Computed values

| Crystal | Space group | Case | Theory | Theoretical Eg^dir [eV] | measured |
|---|---|---|---|---|---|
| VScCa2O6 | No. 87 | +2% biaxial (001) strain at constant perpendicular cell length | r2SCAN+rVV10 | 1.827 | - |
| Y3Sc4GaN8 | Pm | - | PBE0 | 2.126 | - |
| arsenopyrite-type FeSbS | - | - | HSE06 | 1.724 | - |
| Al3ScO6 | No. 8 | (100) plane strained biaxially by +2.4% | WC | 4.261 | - |
| Al2PSb | No. 160 | (0001) plane strained biaxially by +0.8% | HSE06 | 1.070 | - |
| Zn3MgS3Te | No. 156 | - | HSE06 | 1.364 | - |
| beta-GaLiO2 | - | - | HSE06@PBE | 4.818 | band gap = 5.6 eV (powder, optical band gap) |
| wurtzite AlP | P63mc | on the lattice of GaP | GW (G₀W₀@PBE) | 3.266 | unstrained AlP (zincblende, F-43m): smallest direct gap = 3.62 eV (300 K, excitonic gap, photoluminescence) |